DFT results

[r2SCAN] Co3Al4 (R-3m) (remark: the magnetic order is undecided): total magnetic moment per atom = 0.2 μ_B/atom
[r²SCAN+D4] LaSe2S (Cmcm): V/N = 24 A^3/atom
[r2SCAN] Ca7MnV8O16(12-1) slab (C2) (remark: may be polar): surface energy σ = 1.0 J/m^2
[r²SCAN+rVV10] InSiS3 (P1): formation energy = -0.7 eV per atom
[r²SCAN+rVV10] Ga2V4O9 (P-3c1): total magnetic moment per atom = 0.0 μ_B/atom
[r2SCAN] Ti2Be2Ga (P4/mbm): B_0 = 132 GPa
[HSE06] Sr6YCr(BO3)6 (R-3): calculated minimum vertical gap between the valence and conduction bands = 5.45 eV, mass density = 4.29 g/cc, signed distance to the hull of all other phases (positive above) = -11 meV/atom
[r²SCAN+rVV10] Sc6Mg2C(100) slab (Fm-3m): surface energy σ = 1.3 J/m^2
[r²SCAN+U] MgFe2O(AsO4)2 (Pnma): largest local moment = 4.00 Bohr magnetons, μ_0M_s = 0.00 T, energy gain of the FM state over the most stable alternative spin configuration = -97 meV per magnetic atom
[r2SCAN] samarium aluminate (Pnma): mass density = 7.17 g/cc, signed distance to the hull of all other phases (positive above) = -39 meV/atom [measured: density = 7.161 g/cm³ (perovskite, from unit-cell volume)]
[PBEsol] Ti2ZnN (P63/mmc), (10-11) surface: surface energy σ = 2.1 J/m^2
[PBEsol] antiperovskite Cr3GaN (Pm-3m), (111) surface, no spin: surface energy σ = 2.5 J/m^2
[r2SCAN] Zr2IrZn(331) slab (Fm-3m): surface energy σ = 1.4 J/m^2
[optB86b-vdW] HgAs (P-3m1): V/N = 28 A^3/atom
[r2SCAN] Mg6SiO8 (Fm-3m): shear modulus = 121 GPa, modulus of elasticity in tension = 289 GPa
[r2SCAN] schafarzikite-type NiSb2O4(100) slab: surface energy σ = 0.5 J/m^2
[r²SCAN+rVV10] silver hexafluorosilicate(110) slab (C2/m): electron affinity (semilocal DFT) = 4.43 eV, semilocal ionization energy = 7.33 eV
[r²SCAN+rVV10] BiCuTe2(11-20) slab (P3m1): surface energy σ = 0.4 J/m^2
[HSE06] Mg4VO5 (R-3m): calculated bandgap energy = 3.2 eV
[r2SCAN] Hf2Fe3Co (P6_3/mmc): total magnetic moment per atom = 1.2 μ_B/atom
[r2SCAN] zirconium silicate (F-43m): calculated bandgap energy = 5.4 eV [measured: ZrSiO4 (body-centred tetragonal, I41/amd): band gap = 6.5 eV (approximate experimental value)]
[r²SCAN+rVV10] Ba6Zn2O (P21/c): V/N = 39 A^3/atom
[r2SCAN] CaPdIn2(130) slab (Cmcm): work function φ = 3.7 eV
[r²SCAN+rVV10] Ca3Cu4Ge4 (Immm): formation energy = -0.5 eV per atom
[r2SCAN] Ta5Ru (C2/m): average formation energy E_f for a vacancy set = 2.89 eV
[r2SCAN] GdYGa2O6 (Pmc2_1): largest local moment = 6.86 Bohr magnetons, μ_0M_s = 0.00 T, energy gain of the FM state over the most stable alternative spin configuration = -1 meV per magnetic atom
[HSE06] LaCuOS (P4/nmm): calculated bandgap energy = 2.9 eV [measured: band gap = 3.14 eV (tetragonal layered LaCuOS-type, powder, optical absorption edge)]
[G0W0@r²SCAN (with r²SCAN's spin-orbit coupling added)] ZnBe2S3 (Fdd2): calculated G0W0+SOC direct band gap = 4.72 eV, calculated difference between the direct and fundamental band gaps (G0W0+SOC) = 0.00 eV
[PBEsol] Ca2Cu2Zn15 (R-3m): average surface energy of the equilibrium crystal shape = 1.097 J/m^2, Wulff area ratio A_{hkl}/A_total for the dominant form = 24 %, flatness of the equilibrium crystal shape = 1, degree of elongation of the equilibrium particle shape = 1.03, ECS sphericity = 0.97, ΔE_f (5 nm particle) = -0.045 eV per atom
[r2SCAN] CuAg (P4/nmm), P interstitial (P_i): binding energy (BE) of one additional P atom = -1.02 eV, relaxation volume of one P interstitial = 22.5 Å^3, change in total cell magnetisation on addition of one phosphorus atom = 0.00 Bohr magnetons
[band alignment in G0W0 (on r²SCAN's bands)] NaLa2TaO6 (P21/c), (011) surface (remark: about 1.7 eV more on a face of like energy): IP (G0W0, most stable surface) = 5.67 eV, one-shot GW electron affinity at the most stable facet = -0.92 eV
[r2SCAN] MnGaAl (Amm2): B_0 = 93 GPa